Computed values

Crystal, Space group, System, measured, Theory, Remark, Calculated smallest direct gap [eV]
BiGaSnTe, #160, "isolated sheet, 2 ML", -, r2SCAN+D3(BJ), doubtful: the gap is so narrow that the bands may be crossed or inverted, 0.138
ordered MgSe0.5Te0.5, #123, "(110) surface, 17.1 Å thick film", -, HSEsol, -, 1.681
MgHgBeS3, P3m1, "(11-20) surface, 5.8 Å film", -, r2SCAN+rVV10, -, 2.448
Sr2SeBr2, #166, "isolated sheet, 1-layer slab", -, HLE17, -, 4.675
ZrSnS4, #8, -, -, HSE06+D3, -, 1.708
Li2SeI6, #148, "isolated sheet, 1-layer slab", -, HISS+SOC, -, 2.539
Pb3Sn2S4Se, I4mm, "(100) surface, 8.3 Å film", -, optB88-vdW, "doubtful: the cells may differ in a second way, such as a distortion that only some of them made, so their differences needn't come from the stated change", 1.040
CdHgZnSe3, Cm, "(010) surface, 4.2 Å film", -, LDA, -, 1.936
YbH2O2Cl, #11, "(010) surface, 7.0 Å thick film", -, rev-vdW-DF2, 4f levels left out, 4.432
Al2Se3, Imm2, "(110) surface, 7.3 Å film", "bulk Al2Se3 (wurtzite, P63mc): band gap 3.1 eV (298 K)", HSE06, -, 3.425
Ba4SiCl4, C2/m, "(110) surface, 13.2 Å film", -, r2SCAN+D3(BJ)-ATM, -, 0.851
CsAsH, #12, "(010) surface, 8.5 Å thick film", -, HSE06, -, 0.533
digallium pentatelluride, #87, "(101) surface, 10.3 Å thick film", "Ga2Te5 (I4/m): smallest direct gap 1.36 eV (film, optical absorption corrected for scattering)", HSE06, -, 1.691
Sr2OPo, #129, "(100) surface, 9.6 Å thick film", -, HSE06, -, 1.906
AgSbS, Pnma, "(100) surface, 12.3 Å film", -, HSE12s+SOC, -, 1.399
palladium(IV) fluoride, #64, -, -, HISS, doubtful, 1.850